Simulation summary

scheelite-type barium molybdate / r2SCAN / V/N: 16.8 Å³ per atom [measured: volume 16.67 Å³/atom (298 K, diffraction)]
GeHNa (P2₁/m) / r2SCAN / calculated bandgap energy: 0.43 eV
Nb₂Ru (P4/mmm) / PBEsol / lowest Γ-point phonon frequency excluding acoustic modes (imaginary reported as negative): 78.76 1/cm
Cl₆InMgRb (P312), with the lattice vectors of RbMgBiCl₆ / r2SCAN / static dielectric constant κ: 6.1
BeCd₃S₂Se₂ (R3m), -0.5% isotropic strain within the (101̄0) plane / RS-DDH / calculated smallest direct gap: 2.017 eV
Ta4CN (C2/m) / PBEsol / V/N: 13.4 Å³ per atom
ceria (CeO₂), -1% isotropic strain within the (001) plane / r2SCAN / V/N: 13.2 Å³ per atom [measured: unstrained CeO2 (Fm-3m): volume 13.18 Å³/atom (298 K, diffraction)]
O₆PbSrTi₂ (Pmm2) / PBEsol / formation enthalpy: -2.84 eV atom⁻¹
SrF₂ (strontium fluoride) (Pnnm) / PBEsol / calculated bandgap energy: 6.32 eV
Zr2CoSi2 (C2/m), -0.8% uniaxial strain along [010] / HISS / average DOS within approximately ±0.2 eV of the Fermi level: 0.415 states/eV per atom / strain energy E_s: 0.777 meV/atom / uniaxial stress σ (positive in tension): -1.883 GPa
Bi₄GeTe₇ (P3̄m1), shear strain of +3% between the [11̄00] and [0001] directions / rVV10 / calculated bandgap energy: 0.37 eV [measured: unstrained Bi4GeTe7 (P-3m1): band gap 0.22 eV (0 K, intrinsic conductivity against temperature)]
Cd₂Se₂TeZn (P3m1) / r2SCAN-L / conduction-band effective mass: 0.10 m0
BaBeCaSb₂ (Cmc2₁), -0.8% isotropic strain within the (100) plane / r2SCAN / calculated bandgap energy: 0.43 eV
MgCd2ZnS2O2 (Pm) / MACE-MPA-0 (machine-learned potential) / formation enthalpy: -1.27 eV atom⁻¹
NbPd₂Sn (Fm3̄m) / r2SCAN / formation enthalpy: -0.30 eV atom⁻¹
cubic hafnium(IV) nitride (I4̄3d) / PET-MAD-S 1.6 (machine-learned potential) / V/N: 10.8 Å³ per atom [measured: volume 10.75 Å³/atom (diffraction)]